[HSE06] orthorhombic calcium metagermanate perovskite: a-axis length = 5.282 angstrom, b-axis lattice constant = 7.441 angstrom, lattice constant c = 5.256 angstrom; vs experimental value: a = 5.261, b = 5.27, c = 7.447 Å (orthorhombic GdFeO3-type perovskite, single crystal, 300 K, Pbnm setting, single-crystal X-ray diffraction, on the paper's own axes)